DFT results

Crystal & Space group & System & Method & Result & lab value \\
\hline
In$_{2}$AgAu & P3m1, No. 156 & at 3 GPa & r²SCAN & a-axis length 3.137 Å; c 9.551 Å; density 10.90 g/cm³; average distance from each atom to its closest neighbor 2.884 Å; shortest center-to-vertex distance in the In coordination polyhedron 2.904 Å; longest In–neighbour distance in the first coordination sphere 3.301 Å & - \\
C$_{6}$H$_{6}$BrN & P2$_{1}$/m, No. 11 & - & r2SCAN+D3(BJ) & a-axis length 6.091 Å; lattice parameter b 6.457 Å; c 7.823 Å; density 1.859 g/cm³; average distance from each atom to its closest neighbor 1.200 Å; ∠(a, c) of the conventional cell 93.01 degrees & a = 6.189, b = 6.614, c = 7.835 Å (single crystal, 120 K, single-crystal X-ray diffraction, on the paper's own axes) \\
C$_{9}$H$_{5}$N & P$\bar{1}$, No. 2 & - & r2SCAN+D3(BJ) & a-axis length 3.761 Å; lattice parameter b 8.781 Å; c 10.18 Å; density 1.300 g/cm³; average distance from each atom to its closest neighbor 1.148 Å; shortest center-to-vertex distance in the N coordination polyhedron 1.336 Å & - \\
Fe$_{6}$Si$_{3}$N$_{2}$ & R$\bar{3}$m, No. 166 & at 6 GPa & PBEsol & a-axis length 3.380 Å; c 36.97 Å; density 6.094 g/cm³; average distance from each atom to its closest neighbor 1.899 Å; d$_{avg}$ (Si site to first-shell neighbours) 2.242 Å & - \\
In$_{2}$Ni$_{3}$AgZr$_{2}$ & P$\bar{4}$m2, No. 115 & +1.5% uniaxial strain along [001] & r²SCAN & a-axis length 4.460 Å; c 6.608 Å; density 8.795 g/cm³; average distance from each atom to its closest neighbor 2.736 Å; shortest center-to-vertex distance in the Ni coordination polyhedron 2.697 Å; longest Ni–neighbour distance in the first coordination sphere 3.304 Å & - \\
Pt$_{2}$EuC & P6$_{2}$22, No. 180 & - & PBE+U & a-axis length 5.490 Å; c 7.879 Å & - \\
Nb$_{2}$Zr$_{2}$Ge$_{3}$ & C2/m, No. 12 & +1.5% biaxial strain in the (001) plane & r²SCAN & a-axis length 10.82 Å; lattice parameter b 3.733 Å; c 7.112 Å; density 7.373 g/cm³; average distance from each atom to its closest neighbor 2.700 Å; shortest center-to-vertex distance in the Ge coordination polyhedron 2.646 Å & - \\
C12H16CdN2S8 & C2/m & -0.8% biaxial strain in the (010) plane & r2SCAN+D3(BJ) & a-axis length 16.54 Å; lattice parameter b 7.950 Å; c 9.267 Å; density 1.759 g/cm³; average distance from each atom to its closest neighbor 1.312 Å; shortest center-to-vertex distance in the N coordination polyhedron 1.332 Å & - \\
ordered Sn$_{0.375}$Ge$_{0.25}$Si$_{0.375}$ & P3m1, No. 156 & at 3 GPa & r²SCAN & a-axis length 4.080 Å; c 13.77 Å; density 4.899 g/cm³; average distance from each atom to its closest neighbor 2.475 Å; shortest center-to-vertex distance in the Sn coordination polyhedron 2.529 Å; longest Sn–neighbour distance in the first coordination sphere 2.696 Å & - \\
Li3SbS4 & I4/mmm & - & r²SCAN & a-axis length 5.221 Å; c 10.35 Å; density 3.189 g/cm³; average distance from each atom to its closest neighbor 2.521 Å; shortest center-to-vertex distance in the Li coordination polyhedron 2.587 Å; longest Li–neighbour distance in the first coordination sphere 2.770 Å & - \\
CoCeGeH & P4/nmm, No. 129 & -2.4% biaxial strain in the (110) plane & r²SCAN & a-axis length 3.951 Å; c 7.247 Å; density 8.011 g/cm³; average distance from each atom to its closest neighbor 2.344 Å; shortest center-to-vertex distance in the Co coordination polyhedron 2.340 Å; longest Co–neighbour distance in the first coordination sphere 2.340 Å & unstrained CoCeGeH (P4/nmm): a = 4.04, c = 7.735 Å (diffraction) \\
CaIrO$_{3}$ (calcium iridate) & P6$_{3}$22, No. 182 & at 2 GPa & r²SCAN & a-axis length 5.439 Å; c 5.181 Å; density 7.012 g/cm³; average distance from each atom to its closest neighbor 2.085 Å; shortest center-to-vertex distance in the Ir coordination polyhedron 2.019 Å; longest Ir–neighbour distance in the first coordination sphere 2.019 Å & - \\